With HSE06, we obtain for AlInAu2SSe3 in P1 a formation energy per atom of -0.6 eV per atom.
With r2SCAN, we obtain for Bi4CaSrBa2Na4 in C2/m a formation energy per atom of -0.9 eV per atom.
Calculations on ReKCsBr6 in F-43m with HSE06 (remark: not the ground state; doubtful: it includes the strain energy of another functional's geometry) yield a formation energy per atom of -1.2 eV per atom.
With r2SCAN, we obtain for CoLa2N3 in Immm a formation energy per atom of -1.1 eV per atom.
With r2SCAN, we obtain for ScGeNO2 in I212121 a formation energy per atom of -2.0 eV per atom.
With r2SCAN, we obtain for Sn4PbS2Te3 in I4/mmm a formation energy per atom of -0.3 eV per atom.
With HSE06, we obtain for Ca2N2Br in C2/c (remark: doubtful: it includes the strain energy of another functional's geometry) a formation energy per atom of -1.1 eV per atom.
Calculations on ordered LaIn0.5Ga0.5 in P4/mmm with PBEsol yield a formation energy per atom of -0.5 eV per atom.
With MS-PBEl, we obtain for RhMo2Ta3 in P4/mmm (remark: doubtful: it includes the strain energy of another functional's geometry) a formation energy per atom of -0.3 eV per atom.
Experimentally, IrGe (Pnma) has a formation enthalpy of -66.21 kJ/mol (direct synthesis calorimetry). Calculations on IrGe in Pnma with optB88-vdW yield a formation energy per atom of -0.3 eV per atom.
Calculations on ZrPbSc2O6 in R3 with LDA (remark: doubtful: it includes the strain energy of another functional's geometry) yield a formation energy per atom of -3.3 eV per atom.
With RPA@r2SCAN, we obtain for TeAsI in P3m1 a formation energy per atom of -0.2 eV per atom.
With PBEsol, we obtain for SnSrBaO4 in Cmcm a formation energy per atom of -2.5 eV per atom.
With PBEsol, we obtain for GaLiY in C2/m a formation energy per atom of -0.4 eV per atom.
With r2SCAN, we obtain for Ni3Pt2Pd3Fe8 in Amm2 (remark: doubtful: it includes the strain energy of another functional's geometry) a formation energy per atom of -0.1 eV per atom.
Calculations on CuNi5 in P-6m2 with RPA@PBEsol (remark: doubtful: it includes the strain energy of another functional's geometry) yield a formation energy per atom of 0.0 eV per atom.
With r2SCAN+D3(BJ), we obtain for Zr2TaSe4Te2 in P3m1 a formation energy per atom of -1.1 eV per atom.
With WC, we obtain for NaGaSbH in P63mc (remark: doubtful: it includes the strain energy of another functional's geometry) a formation energy per atom of -0.2 eV per atom.
With TM, we obtain for GaPdZr6 in Pm-3 a formation energy per atom of -0.3 eV per atom.
With r2SCAN, we obtain for YbMnIn5 in P4/mmm a formation energy per atom of -0.3 eV per atom.
Calculations on LaCo2Ge2 in I4/mmm with PET-OMat-S (machine-learned potential) yield a formation energy per atom of -0.6 eV per atom.
With PBEsol, we obtain for MgZnO2 in C2/m a formation energy per atom of -2.1 eV per atom.
Calculations on IrZnBr6 in R-3 with r2SCAN yield a formation energy per atom of -0.6 eV per atom.
Calculations on AlCaSbS in R3m with r2SCAN yield a formation energy per atom of -1.1 eV per atom.